We ran r²SCAN on NiIn2GeO6 (R3) and found that its largest single-site spin moment (m_max) is 1.681 μ_B.

When SrVO3 (P21/m, No. 11) is calculated with r²SCAN, the largest single-site spin moment (m_max) is 0.808 μ_B.

When the (010) surface of MnB4 (Pnnm) (10.7 Å film) is calculated with GGA-PBEsol, the largest single-site spin moment (m_max) is 0.474 μ_B.

We ran r2SCAN+rVV10 on the (11-20) surface of ilmenite NiTiO3 (R-3) (10.0 Å film) (remark: not the ground state) and found that its largest single-site spin moment (m_max) is 1.672 μ_B.

When Li2UBr6 (P-31c, No. 163) is calculated with rVV10+SOC (remark: not the ground state), the largest single-site spin moment (m_max) is 1.848 μ_B and the max. abs. orbital moment on a single atom is 1.583 μ_B.

We ran PBEsol+U on the (10-10) surface of K2UF6 (P-62m) (5.7 Å film) and found that its largest single-site spin moment (m_max) is 1.675 μ_B.

When MnCO3 (P2/c, No. 13) is calculated with GGA-PBEsol (remark: not the ground state), the largest single-site spin moment (m_max) is 4.306 μ_B. When MnCO3 (calcite, R-3c) is measured, the ordered moment is 5 μB (for Mn).

We ran GGA-PBEsol on the (11-20) surface plane of Cr2GaC (R-3m, No. 166) (7.1-Å-thick slab) (remark: doubtful: differences from other cells or methods may come from unequal k-meshes, smearings or other settings) and found that its largest single-site spin moment (m_max) is 1.981 μ_B.

We ran HSE06+D3(BJ) on Hf3VTe8 (R-3m) (remark: doubtful) and found that its largest single-site spin moment (m_max) is 1.895 μ_B.

We ran r²SCAN on CsFeS2O8 (P-3) (remark: not the ground state) and found that its largest single-site spin moment (m_max) is 4.124 μ_B.

When an ultrathin sheet of Ag2RuBr6 (R-3, No. 148) (thickness of 2 layers) is calculated with LDA, the largest single-site spin moment (m_max) is 1.170 μ_B.

When Mg substituting for Ni (site 2 of 2) in BaNi4O8 (R-3m) (1 in 8) is calculated with r²SCAN (remark: doubtful: the cells may differ in a second way, such as a distortion that only some of them made, so their differences needn't come from the stated change), the largest single-site spin moment (m_max) is 0.847 μ_B.

When Na2Cu3Ge4O12 (P-1, No. 2) is calculated with HSE (remark: not the ground state), the largest single-site spin moment (m_max) is 0.758 μ_B.

When the (010) surface plane of sigma-Ni2P2O7 (4.9-Å-thick slab) is calculated with r²SCAN (remark: not the ground state), the largest single-site spin moment (m_max) is 1.691 μ_B.

We ran r²SCAN on the (010) surface plane of Sr2CoReO6 (P21/c, No. 14) (11.0-Å-thick slab) (remark: not the ground state; doubtful) and found that its largest single-site spin moment (m_max) is 2.490 μ_B.

When ordered OsAl0.5In0.5O4 (P-1, No. 2) is calculated with HSE (remark: doubtful), the largest single-site spin moment (m_max) is 2.065 μ_B.

When a phosphorus dopant on a carbon site in PbCO2Cl (C2/m, No. 12) (1/8 substitution) is calculated with LDA (remark: doubtful: the cell's symmetry or starting geometry may have kept it from a lower structure), the largest single-site spin moment (m_max) is 0.154 μ_B.

We ran HSE on LaVO3 (R-3c, No. 167) (remark: not the ground state) and found that its largest single-site spin moment (m_max) is 1.622 μ_B. Experimentally, LaVO3 (distorted perovskite) has an ordered moment of 1.3 μB (for V, 4.2 K, neutron diffraction).

We ran HSE on the (010) surface plane of double perovskite Ca2FeMoO6 (5.5-Å-thick slab) and found that its largest single-site spin moment (m_max) is 3.846 μ_B.

We ran PBEsol+U on SrNi2TeO6 (R3, No. 146) and found that its largest single-site spin moment (m_max) is 1.761 μ_B.

We ran r²SCAN on SrPuO4 (R-3m, No. 166) and found that its largest single-site spin moment (m_max) is 2.483 μ_B.

When VSn2TaSe8 (P2/m, No. 10) is calculated with HSE06+D3(BJ), the largest single-site spin moment (m_max) is 1.836 μ_B.

When trirutile-type NiSb2O6 is calculated with HSE, the largest single-site spin moment (m_max) is 1.760 μ_B. When it is measured, the ordered moment is 1.6 μB (for Ni, 1.5 K, neutron powder diffraction).

We ran r2SCAN+rVV10 on NiPbF6 (R-3, No. 148) and found that its largest single-site spin moment (m_max) is 1.743 μ_B.

When CrMoF6 (R-3, No. 148) is calculated with r²SCAN, the largest single-site spin moment (m_max) is 2.631 μ_B.

When VNbO4 (C2/c, No. 15) is calculated with HSE, the largest single-site spin moment (m_max) is 1.622 μ_B.

We ran LDA on the (100) surface plane of Na3CoO2 (P42/mnm, No. 136) (13.9-Å-thick slab) and found that its largest single-site spin moment (m_max) is 1.746 μ_B.

When CsGdSe2 (R-3m, No. 166) is calculated with HISS, the largest single-site spin moment (m_max) is 7.035 μ_B.

When Sc2TiVO6 (R3, No. 146) is calculated with AM05 (remark: not the ground state), the largest single-site spin moment (m_max) is 2.219 μ_B.

We ran MS-PBEl on VTaO4 (P2/c, No. 13) and found that its largest single-site spin moment (m_max) is 1.844 μ_B.

We ran HSE on Ir substituting for W in wolframite-type MgWO4 (P2/c) (1 in 8) (remark: doubtful: two programs disagree under PBEsol) and found that its largest single-site spin moment (m_max) is 1.239 μ_B.

We ran r2SCAN+rVV10 on K2MnCl4Br2 (I4/mmm, No. 139) and found that its largest single-site spin moment (m_max) is 3.050 μ_B.